Simulation summary

We ran r2SCAN+U on MgNb8Mo7O32 [Cm] and found that its net magnetic moment is 0.04 μB per atom.
When Y6ZnGe2S14 [P3] is calculated with DFT-r2SCAN, the shear modulus is 29 GPa and the Young's modulus is 76 GPa.
We ran DFT-r2SCAN on triclinic VAl24B7N32 [No. 1] and found that its density is 3.27 g/cm³, its energy above competing phases is 218 meV/atom and its cohesive energy is 5.84 eV/atom.
We ran DFT-r2SCAN on monoclinic Zr6N5 (zirconium nitride) [No. 12] and found that its mean linear thermal expansion at 300 K in the full quasi-harmonic approximation by r2SCAN is 6.6 10⁻⁶/K and its share of the positive part of the expansion at 300 K that modes with a negative Grüneisen parameter cancel, by r2SCAN is 0.00 %.
When rhombohedral Sc3GaO6 (scandium gallium oxide) [No. 148] is calculated with r2SCAN+rVV10, the electrons' distance to the next band at their edge is 0.29 eV, the holes' least distance to the next band, among the states near their edge is 0.00 eV, the hole mass in the lightest direction is 3.16 mₑ, the hole mass in the heaviest direction is 4.35 mₑ, the distance from the holes' edge to the other spin's is 0.00 eV and the holes' distance to the next band at their edge is 0.20 eV.
When tetragonal AgScTe2 (silver scandium telluride) [No. 113] is calculated with r2SCAN+rVV10, the density is 6.40 g/cm³, the energy above competing phases is 18 meV/atom and the cohesive energy is 3.99 eV/atom.
We ran DFT-r2SCAN on the (101) surface of PrCoSbH [P4/nmm] and found that its surface energy is 1.03 J/m².
We ran DFT-r2SCAN on a (100) slab of cubic Y16Zn7CrS32 (yttrium zinc chromium sulfide) [No. 215] and found that its surface energy is 0.58 J/m².
When a neutral aluminum vacancy (V(Al)) in monoclinic Rb6AlSb3 (rubidium aluminum antimonide) [No. 11] is calculated with r2SCAN+rVV10, the change of the net moment by a vacancy is 0.00 μB.
When TbFeO3 [Pnma] is calculated with r2SCAN+U+rVV10, the volume is 11.2 Å³ per atom. As measured, TbFeO3 (Pnma) has a volume of 11.39 Å³/atom (diffraction).
When ZnSO4 [I-4] is calculated with r2SCAN+rVV10, the formation energy is -1.57 eV per atom. Experimentally, ZnSO4 (Pnma) has a formation enthalpy of -978.55 kJ/mol (298 K).
We ran RPA, on RPBE's structures on the (11-20) surface of HfBeSi [P63/mmc] and found that its adsorption energy of CO in the RPA is -1.16 eV.
We ran r2SCAN+rVV10 on the (100) surface of kyawthuite (BiSbO4) [C2/c] (remark: may be polar) and found that its surface energy is 1.93 J/m².
We ran r2SCAN+rVV10 on tetragonal CsAlTe2 (cesium aluminum telluride) [No. 140] and found that its density is 4.70 g/cm³, its energy above competing phases is 21 meV/atom and its cohesive energy is 3.35 eV/atom.
We ran r2SCAN+rVV10, against HSE06's band edges on antimony incorporated on the sulfur sublattice (Sb(S)) in cubic HgCd3S4 (mercury cadmium sulfide) [No. 215] and found that its defect's acceptor level, above the valence-band top is 1.07 eV, its peak of the defect's emission is 0.25 eV and its defect's classical barrier to capture is 0.05 eV.
We ran DFT-r2SCAN on the (116) surface of ZnIn2PbP4 [I-42m] (remark: may be polar) and found that its surface energy is 0.77 J/m².
We ran DFT-r2SCAN on a (110) slab of tetragonal Hf2ZrAs (hafnium zirconium arsenide) [No. 86] (remark: on (110), next to Hf) and found that its barrier to splitting adsorbed NH3 in r2SCAN is 0.65 eV and its transition-state energy for splitting NH3 in r2SCAN is -0.414 eV.
When AgMg2InTe4 [I-42m] is calculated with G0W0@r2SCAN (with r2SCAN's spin-orbit coupling added), the calculated least direct gap by G0W0 with spin-orbit coupling is 2.14 eV and the calculated excess of the least direct gap over the band gap by G0W0 with spin-orbit coupling is 0.00 eV.
When a (311) slab of manganese aluminum oxide spinel [No. 227] (on: cation) is calculated with r2SCAN+U, the adsorption energy of NH3 on a metal or metalloid ion is -2.14 eV.
When monoclinic Ag4P2S7 [No. 15] is calculated with DFT-HSE06, the calculated least direct gap is 2.93 eV.
We ran DFT-r2SCAN on a (031) slab of orthorhombic YPdGe (yttrium palladium germanide) [No. 44] (remark: on the Y3Pd2Ge side of (031), next to Pd) and found that its barrier to splitting adsorbed H2 in r2SCAN is 0.00 eV and its transition-state energy for splitting H2 in r2SCAN is -0.20 eV.
When cubic Hg2Nb2O7 (mercury niobium oxide) [No. 227] is calculated with HSE06 with spin-orbit coupling where it matters, at 300 K, the density-of-states mass of the electrons in HSE06 is 0.29 mₑ.
When monoclinic Al2SeS2 [No. 9] is calculated with r2SCAN+rVV10, the calculated least direct gap is 2.77 eV.
We ran DFT-r2SCAN on a (011) slab of orthorhombic Hf3GaN (hafnium gallium nitride) [No. 63] and found that its work function is 3.74 eV.